rock salt caesium fluoride | MS2 | a: 6.020 angstrom; vs observed: a = 6.01 Å (rock-salt, 298 K)
Sc₂Al (P6₃/mmc, no. 194) | DFT (PBE) | a: 4.897 angstrom | lattice parameter c: 6.165 angstrom; vs observed: a = 4.888, c = 6.166 Å (Ni2In type, powder, X-ray diffraction)
pyrite-type RhSe2 (Pa-3) | r2SCAN meta-GGA | a: 6.055 angstrom; vs observed: a = 5.964 Å (C2)
ErPt₃ (Pm3̄m, no. 221) | rVV10 | a: 4.145 angstrom; vs observed: a = 4.05 Å (ordered Cu3Au type)
Bi₃O₄Cl (C2/c, no. 15) | vdW-DF3-opt2 | a: 19.257 angstrom | cell parameter along the b axis: 5.683 angstrom | lattice parameter c: 5.691 angstrom | β angle: 107.11 deg
Cu6Sn5 (C2/c) | revPBE+D3 | a: 10.868 angstrom | cell parameter along the b axis: 7.204 angstrom | lattice parameter c: 9.719 angstrom | β angle: 98.69 deg; vs observed: a = 11.022, b = 7.282, c = 9.827 Å (on the paper's own axes)
GdPd₃ (Pm3̄m, no. 221) | AM05 | a: 4.070 angstrom; vs observed: a = 4.08 Å (diffraction)
La₃LuSe₆ (Pnnm, no. 58) | r2SCAN meta-GGA | a: 14.762 angstrom | cell parameter along the b axis: 17.763 angstrom | lattice parameter c: 4.185 angstrom; vs observed: a = 14.62, b = 17.574, c = 4.154 Å (single crystal, 193 K, single-crystal X-ray diffraction, on the paper's own axes)
trinickel silicide (Pm3̄m, no. 221) | r2SCAN+rVV10 | a: 3.455 angstrom; vs observed: a = 3.5 Å (L1_2)
LuAu₂ (I4/mmm, no. 139) | HSE06+D3 | a: 3.585 angstrom | lattice parameter c: 8.853 angstrom; vs observed: a = 3.623, c = 8.875 Å (MoSi2 type)
Sr2InNbO6 (P21/c) | BLYP | a: 5.825 angstrom | cell parameter along the b axis: 5.895 angstrom | lattice parameter c: 10.116 angstrom | β angle: 125.23 deg; vs observed: a = 5.733, b = 5.748 Å (X-ray powder diffraction, on the paper's own axes)
YCrO4 (I41/amd) | rev-vdW-DF2 | a: 7.124 angstrom | lattice parameter c: 6.255 angstrom; vs observed: a = 7.112, c = 6.251 Å (diffraction)
Na₂Ga₂GeS₆ (Fdd2, no. 43) | vdW-DF2 | a: 12.898 angstrom | cell parameter along the b axis: 23.520 angstrom | lattice parameter c: 7.373 angstrom; vs observed: a = 12.405, b = 22.73, c = 7.274 Å (293 K, diffraction, on the paper's own axes)
D022 VNi₃ (I4/mmm, no. 139) | MS2 | a: 3.483 angstrom | lattice parameter c: 7.115 angstrom; vs observed: a = 3.54, c = 7.22 Å (D0_22)
CsCuZrS₃ (Cmcm, no. 63) | HSE06+D3 | a: 3.717 angstrom | cell parameter along the b axis: 15.033 angstrom | lattice parameter c: 9.703 angstrom; vs observed: a = 3.781 Å (single crystal, 293 K, single-crystal X-ray diffraction, on the paper's own axes)
Cs2Cd3Te4 (Ibam) | RPBE | a: 7.089 angstrom | cell parameter along the b axis: 13.719 angstrom | lattice parameter c: 16.375 angstrom; vs observed: a = 6.667, b = 13.01, c = 15.39 Å (diffraction, on the paper's own axes)
Ruddlesden-Popper distrontium titanate (I4/mmm, no. 139) | HSE06+D3 | a: 3.841 angstrom | lattice parameter c: 12.425 angstrom; vs observed: a = 3.884, c = 12.6 Å (K2MgF4 type)
thulium(III) phosphate (I4₁/amd, no. 141) | vdW-DF2 | a: 6.936 angstrom | lattice parameter c: 6.106 angstrom; vs observed: a = 6.822, c = 5.98 Å (zircon, powder XRD)
α-cobaltous iodide | DFT (PBE) | a: 3.903 angstrom | lattice parameter c: 7.301 angstrom; vs observed: a = 3.96, c = 6.65 Å (CdI2 type)
barium pentatitanate (P2₁/c, no. 14) | revPBE+D3 | a: 7.547 angstrom | cell parameter along the b axis: 14.082 angstrom | lattice parameter c: 9.925 angstrom | β angle: 130.24 deg
KEuGeS₄ (P2₁, no. 4) | rev-vdW-DF2 | a: 6.663 angstrom | cell parameter along the b axis: 6.508 angstrom | lattice parameter c: 8.640 angstrom | β angle: 107.89 deg
Ba4B11O20F (Cmc21) | r2SCAN meta-GGA | a: 18.841 angstrom | cell parameter along the b axis: 10.727 angstrom | lattice parameter c: 8.648 angstrom; vs observed: a = 18.811, b = 10.715, c = 8.603 Å (296 K, diffraction, on the paper's own axes)
Na₃VB₆O₁₃ (P2₁2₁2₁, no. 19) | PBE0 (remark: it relaxed far from the starting structure) | a: 7.701 angstrom | cell parameter along the b axis: 10.231 angstrom | lattice parameter c: 12.702 angstrom; vs observed: a = 7.736, b = 10.188, c = 12.57 Å (273 K, diffraction, on the paper's own axes)
InSb₂Se₄Br (C2/m, no. 12) | vdW-DF2 | a: 21.891 angstrom | cell parameter along the b axis: 4.218 angstrom | lattice parameter c: 12.591 angstrom | β angle: 118.41 deg; vs observed: a = 20.772, b = 4.002, c = 11.939 Å (293 K, X-ray diffraction, on the paper's own axes)